DFT-PBEsol gives Rb2PoBr6 (space group I4/m, No. 87) (remark: without LO-TO splitting) a highest-frequency Γ mode without LO–TO splitting of 174 1/cm. vdW-DF2 predicts that B2 IrAl (space group Pm-3m, No. 221) (remark: without LO-TO splitting) has a highest-frequency Γ mode without LO–TO splitting of 243 1/cm. PET-OMat-S (machine-learned potential) predicts that the barium lutetium copper germanide BaLuCu2Ge2 (space group P-3m1, No. 164) (remark: without LO-TO splitting) has a highest-frequency Γ mode without LO–TO splitting of 194 1/cm. DFT-r2SCAN predicts that dilithium sulfide (space group Pnma, No. 62) (remark: without LO-TO splitting) has a highest-frequency Γ mode without LO–TO splitting of 469 1/cm. When Li2S (Fm-3m) is measured, the highest zone-centre phonon is 373 cm⁻¹ (powder, Raman spectroscopy). DFT-PBEsol predicts that ordered Sn0.3Si0.7 (space group I-4m2, No. 119) (under an applied pressure of 1.5 GPa) (remark: without LO-TO splitting) has a highest-frequency Γ mode without LO–TO splitting of 473 1/cm. DFT-r2SCAN gives CaLaRhCo (space group Amm2) (remark: doubtful: it relaxed to a cell whose proportions differ from the given one's by over 8%; without LO-TO splitting) a highest-frequency Γ mode without LO–TO splitting of 221 1/cm. DFT-PBEsol predicts that ordered Ta0.5Nb0.5Mo (space group C2/m, No. 12) (remark: without LO-TO splitting) has a highest-frequency Γ mode without LO–TO splitting of 249 1/cm. HSEsol predicts that C49 titanium disilicide (space group Cmcm, No. 63) (remark: without LO-TO splitting) has a highest-frequency Γ mode without LO–TO splitting of 485 1/cm. MACE-MPA-0 (machine-learned potential) predicts that intermetallic Pt3Zn5 (space group Cmmm, No. 65) (remark: without LO-TO splitting) has a highest-frequency Γ mode without LO–TO splitting of 199 1/cm. GFN1-xTB (tight binding) predicts that GaB3N4 (space group Pm, No. 6) (remark: without LO-TO splitting) has a highest-frequency Γ mode without LO–TO splitting of 1140 1/cm. DFT-HSE06 gives intermetallic Ir5Rh3 (space group P4/mmm, No. 123) (remark: without LO-TO splitting) a highest-frequency Γ mode without LO–TO splitting of 228 1/cm. DFT-PBEsol gives 2H-YCuO2 (space group P63/mmc) (+1.2% shear strain between [11-20] and [1-100]) (remark: without LO-TO splitting) a highest-frequency Γ mode without LO–TO splitting of 730 1/cm.